Computed values

At the MS0 level, anti-CdI2-type dititanium monoxide (ε_[1-100] = -2%, uniaxial) shows a V/N of 12 Å³ per atom.

At the EAM (force field) level, B2 PtAl (Pm-3m) shows a V/N of 15 Å³ per atom.

At the SevenNet-0 (machine-learned potential) level, rhombohedral CuScO2 shows a C44 of 22.75 GPa, an isotropic Poisson ratio (VRH) of 0.352, a polycrystalline longitudinal elastic wave velocity v_l of 6.479 km s⁻¹, a transverse sound velocity v_t of the polycrystalline aggregate of 3.096 km s⁻¹ and a θ_D from the mean sound velocity of 440.3 K.

At the DFT (LDA) level, SnTaTeS2Se (Cm, monoclinic) shows a DOS within ~0.4 eV of E_F of 0.371 states/eV per atom.

According to MACE-MPA-0 (machine-learned potential), the cadmium mercury magnesium selenide CdHg3MgSe5 (C222, orthorhombic) has a formation energy from the elements of -0.5 eV atom⁻¹.

At the PET-MAD-S 1.6 (machine-learned potential) level, intermetallic Sr2CdAuZn4 (Pm, monoclinic) (remark: without LO-TO splitting) shows an ω_max(Γ) of 177 cm^-1.

At the PET-MAD-S 1.6 (machine-learned potential) level, intermetallic Nb4Ru5Pt (C2/m, monoclinic) shows a bulk modulus B_0 of 217 GPa.

Experimentally, CuCrO2 (R-3m) has an ordered moment of 2.8 μB (for Cr, give or take 0.2, the largest moment of an elliptical helix, at 5 K, by neutron diffraction, on a single crystal). According to DFT-r2SCAN, 2H delafossite copper(I) chromite ((0001) plane strained biaxially by +1.5%, remaining dimensions unchanged) has a maximum site-projected spin moment of 2.758 Bohr magnetons.